DFT results

When tetragonal BaC2 in I4/mmm is calculated with DFT-HSE06, the calculated smallest direct gap is 3.48 eV.
When YAB (YAB) in #155 is calculated with revPBE+D3, the elastic stiffness coefficient c33 is 260 GPa, the elastic stiffness coefficient c44 is 69.6 GPa and the elastic stiffness coefficient c66 is 98.8 GPa. Experimentally, YAl3(BO3)4 (R32) has a C33 of 270.9 GPa (295 K, ultrasonic pulse-echo) and a C44 of 74.9 GPa (295 K, ultrasonic pulse-echo).
We ran HSE06+D3 on GdFe3(BO3)4 in R32 and found that its rigidity modulus μ of the isotropic aggregate is 60.7 GPa, its polycrystalline Young's modulus E is 164 GPa, its polycrystalline Poisson's ratio ν is 0.354, its elastic stiffness coefficient c11 is 350 GPa, its elastic stiffness coefficient c12 is 197 GPa and its elastic stiffness coefficient c13 is 114 GPa.
When α-TiPt is calculated with BLYP, the formation energy per atom is -0.95 eV per atom.
We ran diffusion Monte Carlo on tantalum pentachloride (TaCl5) in #12 (geometry: r2SCAN-rVV10) and found that its energy required to separate the solid into free neutral atoms is 3.97 eV per atom.
We ran DFT-PBEsol on KInS2 in #15 and found that its formation energy per atom is -0.96 eV per atom.
We ran GLLB-SC on Bi3O4Cl in #15 (single point on the r2SCAN geometry) and found that its calculated smallest direct gap is 4.45 eV.
We ran vdW-DF2 on PtSe2 in P-3m1 (remark: the same as without the splitting, since it is a metal in vdW-DF2) and found that its highest Γ-point phonon frequency including LO-TO splitting is 199 1/cm.
When CaTa4O11 in P6322 (on the r2SCAN+D4 structure) is calculated with DFT-r2SCAN (remark: of the electrons alone, at long wavelengths), the optical index n is 2.18 and the Δn is 0.0577.
We ran RPBE on cubic Laves phase HfCo2 and found that its a-axis lattice constant is 6.950 angstrom. In experiments on it, a = 6.896 Å (C15, 298 K).
We ran SCAN on lithium aluminate (LiAlO2) in #92 and found that its a-axis lattice constant is 5.152 angstrom and its lattice parameter c is 6.232 angstrom. In experiments on LiAlO2 (P41212), a = 5.169, c = 6.268 Å (γ, tetragonal).
When klockmannite CuSe in P63/mmc is calculated with RPBE, the a-axis lattice constant is 4.080 angstrom and the lattice parameter c is 17.789 angstrom. In experiments on it, a = 3.94, c = 17.26 Å (hexagonal).
We ran DFT-r2SCAN on rock-salt barium sulfide and found that its formation energy per atom is -2.43 eV per atom. Experiment gives BaS (Fm-3m) a formation enthalpy of -460 kJ/mol, or -2.384 eV/atom (298 K).
When orthorhombic BaBr2 in Pnma (on the r2SCAN+rVV10 structure) is calculated with RPA, the energy required to separate the solid into free neutral atoms is 3.95 eV per atom. Experiment gives BaBr2 (Pnma) a cohesive energy of 4.04 eV per atom (heats of formation).
We ran BEEF-vdW on D023 ZrAl3 in I4/mmm and found that its cell volume per atom is 17.4 Å³ per atom. As measured, ZrAl3 (I4/mmm) has a volume of 17.28 Å³/atom (diffraction).
When ZrW2O8 in P213 is calculated with revPBE, the calculated smallest direct gap is 3.75 eV. When it is measured, the band gap is 4.0 eV (powder).